rhombohedral HfTiNO (space group R3m, no. 160); GGA-PBE; V/N: 10.9 Å³ per atom
tetragonal NaYBi₆ (space group P4/mmm, no. 123), pressurized to 3 GPa; GGA-PBEsol; V/N: 27.6 Å³ per atom
rocksalt TiN (space group Fm-3m, no. 225), (110) plane strained biaxially by +1%; GGA-PBEsol; V/N: 9.5 Å³ per atom [measured: unstrained TiN (Fm-3m): volume = 9.49 Å³/atom (diffraction)]
tetragonal Sr₂TiNbO₆ (space group P4/mmm, no. 123); SCAN; V/N: 12.6 Å³ per atom